{"compound": "Zr8Zn4InGa3", "space_group": "Immm", "method": "GGA-PBEsol", "volume [Å³/atom]": 18}
{"compound": "TiSb3P", "space_group": "No. 6", "system": "uniaxial strain ∥ [010]: +1%", "method": "r²SCAN", "volume [Å³/atom]": 24}
{"compound": "C6H6S6", "space_group": "P21/c", "lab value": "volume 13.81 Å³/atom (293 K, diffraction)", "method": "r²SCAN+D3(BJ)", "volume [Å³/atom]": 13}
{"compound": "ferrous metasilicate (FeSiO3)", "space_group": "No. 51", "lab value": "FeSiO3 (Pbca): volume 10.94 Å³/atom (diffraction)", "method": "rev-vdW-DF2", "remark": "doubtful: it relaxed to a cell whose proportions differ from the given one's by over 8%", "volume [Å³/atom]": 12}
{"compound": "Y4Au2ZnGa", "space_group": "R-3m", "method": "r²SCAN", "volume [Å³/atom]": 23}
{"compound": "MoCoPt2", "space_group": "No. 25", "system": "parallel spin alignment", "method": "GGA-PBEsol", "volume [Å³/atom]": 14}
{"compound": "C48H20Cl4", "space_group": "No. 2", "system": "under 2 GPa", "lab value": "C48H20Cl4 (P-1) at ambient pressure: volume 10.75 Å³/atom (200 K, diffraction)", "method": "rVV10", "volume [Å³/atom]": 9}
{"compound": "Ta4Nb3W", "space_group": "No. 123", "system": "uniaxial strain ∥ [100]: -1.6%", "method": "PET-MAD-S 1.6 (machine-learned potential)", "volume [Å³/atom]": 18}
{"compound": "Ni2SiS4", "space_group": "No. 227", "method": "GGA-PBEsol", "volume [Å³/atom]": 15}
{"compound": "antifluorite magnesium germanide", "space_group": "No. 225", "method": "optB88-vdW", "volume [Å³/atom]": 22}
{"compound": "BaCuO2", "space_group": "Cmmm", "system": "-0.8% uniaxial strain along [010]", "method": "WC", "volume [Å³/atom]": 15}
{"compound": "TiPt2Si6", "space_group": "No. 164", "method": "OFR2", "volume [Å³/atom]": 16}
{"compound": "NiCo3Al4", "space_group": "No. 123", "method": "MS-B86bl", "volume [Å³/atom]": 12}
{"compound": "Ag2SbAsSe4", "space_group": "Imma", "method": "N12", "volume [Å³/atom]": 22}
{"compound": "IrSnSe4", "space_group": "No. 10", "method": "HSE06+D3(BJ)", "volume [Å³/atom]": 21}
{"compound": "FeSb2O6", "space_group": "No. 162", "system": "P-31m atomic arrangement with 67% mixed pairs", "method": "MACE-MPA-0 (machine-learned potential)", "volume [Å³/atom]": 12}